With GW (G0W0 from PBE), we obtain for Ga₂CS (R3m) a computed direct gap Eg,dir of 1.927 eV.
Calculations on stannous fluoride (Fm3̄m) with LDA yield a computed direct gap Eg,dir of 3.273 eV.
With HSE06@PBE, we obtain for hexagonal GaInO₃ (+1.5% uniaxial strain along [0001], other dimensions held) a computed direct gap Eg,dir of 3.232 eV. Experiment gives unstrained GaInO3 (β-Ga2O3 type, C2/m) a band gap of 3.3 eV (approximate).
With HSEsol, we obtain for GaInTe₂ (R3m) a computed direct gap Eg,dir of 0.569 eV.
Calculations on ZnCdGeO₄ (Imma) (+1% biaxial strain in the (010) plane) with r2SCAN0 yield a computed direct gap Eg,dir of 3.776 eV.
Calculations on beta-bismuth monoiodide (C2/m) (+1% uniaxial strain along [100]) with HSE06@PBE yield a computed direct gap Eg,dir of 0.969 eV. When unstrained BiI (C2/m) is measured, the band gap is 0.09 eV (ARPES).
Calculations on BST50 (Fm3̄m) with WC yield a computed direct gap Eg,dir of 1.817 eV. Experimentally, BaSrTi2O6 (alloy, Pm-3m) has a smallest direct gap of 3.96 eV (film, optical transmittance).
With GGA-PBE, we obtain for Pb2Si3C5 (Cm) a computed direct gap Eg,dir of 1.095 eV.